As measured, PdCu3 (Pm-3m) has a volume of 12.56 Å³/atom (diffraction). According to LDA, L12 PdCu3 in Pm-3m has an atomic volume of 12 A^3/atom.
At the PBEsol level, monoclinic BaPO3 in P2_1/c (under uniaxial strain of +1.5% in the [100] direction) shows an atomic volume of 18 A^3/atom.
At the PBE level, GaAlNSb in P3m1 shows an atomic volume of 18 A^3/atom.
According to SevenNet-l3i5 (machine-learned potential), tetragonal BaAl4 in I4/mmm has an atomic volume of 24 A^3/atom.
At the LDA level, W2CrN3 in P-6m2 (at 4 GPa) shows an atomic volume of 9 A^3/atom.
When Nb2O5 (C2/c) is measured, the volume is 11.91 Å³/atom (diffraction). According to PBEsol, monoclinic Nb2O5 (diniobium pentoxide) in P2/m has an atomic volume of 14 A^3/atom.
According to PBE, barium monoferrite (BaFe2S4) in I4/m has an atomic volume of 22 A^3/atom.
According to PBEsol, Ti3Co3GeSi2 in P-62m (at 12 GPa) has an atomic volume of 12 A^3/atom.